Within DFT (r2SCAN), LuAl23B48 [P-62m] is found to have a volume of 8.6 Å³ per atom.

Within DFT (r2SCAN), Ta48CrSi15 [P1] is found to have a volume of 16.8 Å³ per atom.

Ca2ThIr2 [I4/mmm] was studied in DFT (r2SCAN), where its volume equals 25.7 Å³ per atom.

Cs2TlYI6 [P21/c] was studied in r²SCAN+rVV10, where its volume equals 47.0 Å³ per atom.

Ag9Cu3V4O16 [P1] was studied in DFT (r2SCAN), where its volume equals 13.7 Å³ per atom.

Ba3HgSnSe2S2F4 [C2221] was studied in DFT (r2SCAN), where its volume equals 25.1 Å³ per atom.

Tl3Zr6N4 [P63/mmc] was studied in DFT (r2SCAN), where its volume equals 16.6 Å³ per atom.

Within DFT (r2SCAN), NaPtRhO4 [Pnma] is found to have a volume of 10.7 Å³ per atom.

clinopyroxene-type lithium metavanadate was studied in DFT (r2SCAN), where its volume equals 11.6 Å³ per atom.

silicon disulfide (SiS2) [P-31c] was studied in r²SCAN+D4, where its volume equals 19.1 Å³ per atom. As measured, SiS2 (I-42d) has a volume of 21.34 Å³/atom (diffraction).

Within DFT (r2SCAN), Lu8Sc7In4HfN20 [R3m] is found to have a volume of 12.4 Å³ per atom.

Within DFT (PBEsol), Ta11Ru6Hg2 [I4/mmm] is found to have a volume of 16.6 Å³ per atom.

Within hybrid DFT (HSE06), PtMo2O8 [Pnnm] is found to have a volume of 16.5 Å³ per atom.

PtAu2 [P-3m1] was studied in r²SCAN+D4, where its volume equals 16.5 Å³ per atom.

Within DFT (r2SCAN), SrPbYTaO6 [R3] is found to have a volume of 14.4 Å³ per atom.

Within r²SCAN+U, tungsten trioxide (WO3) [I41md] is found to have a volume of 17.1 Å³ per atom. Experiment gives WO3 (P21/c) a volume of 13.22 Å³/atom (diffraction).

gallium monofluoride (GaF) [Fm-3m] was studied in DFT (r2SCAN), where its volume equals 17.5 Å³ per atom.

LaYCoAlO6 [P21] was studied in DFT (r2SCAN), where its volume equals 10.6 Å³ per atom.

Within r²SCAN+rVV10, Ti3Cu2ZnGa6 [Cmmm] is found to have a volume of 14.3 Å³ per atom.

CaC4 [Cmcm] was studied in DFT (r2SCAN), where its volume equals 11.9 Å³ per atom.

indium(I) chloride (InCl) [Pa-3] was studied in r²SCAN+rVV10, where its volume equals 27.5 Å³ per atom. In experiments on InCl (P213), the volume is 29.56 Å³/atom (diffraction).

Within DFT (r2SCAN), TlSnSbO6 [P312] is found to have a volume of 12.8 Å³ per atom.

Rb2MgH4 [Pnma] was studied in DFT (r2SCAN), where its volume equals 20.5 Å³ per atom.

Nb2MoCN2 [Amm2] was studied in DFT (PBEsol), where its volume equals 10.5 Å³ per atom.